DFT results

Compound  Symmetry  System  Method  Remark  Computed bandgap energy [eV]  experiment
CdHgTe2  P-4m2, No. 115  -2% axial strain in the [100] direction  revPBE  -  0.00  -
violarite (FeNi2S4)  Fd-3m, No. 227  +1.5% equibiaxial strain in (111)  PBEsol  -  0.00  -
Ni4GeSi3  P2_1, No. 4  -4.5% equibiaxial strain in (001)  PBEsol  -  0.00  -
K2VNbO6  Fm-3m  -  WC  -  0.57  -
Hf2Nb3N5  R-3m, No. 166  under 10 GPa pressure  r²SCAN  -  0.00  -
CaFCl  P6_3/mmc, No. 194  -  r²SCAN  -  6.23  -
SnAsBr  P3m1, No. 156  -  PBE+D3(BJ)  -  0.18  -
Ca3Hf3Al2C2  P-4m2, No. 115  +0.5% axial strain in the [110] direction  revTPSS  -  0.00  -
SnMoS4  P-6m2, No. 187  +3% axial strain in the [0001] direction  PBE+D3(BJ)  doubtful: the gap is so narrow that the bands may be crossed or inverted  0.13  -
CrNbSe4  -  sheet  HSE03  -  0.00  -
FeCoMn2  F-43m, No. 216  -1% equibiaxial strain in (111)  PBE  -  0.00  -
perovskite MgGeO3  -  +3% axial strain in the [001] direction  PBE+D3  -  2.32  unstrained MgGeO3 (Pbca): optical gap = 5.68 eV (polycrystal, 295 K, diffuse reflectance)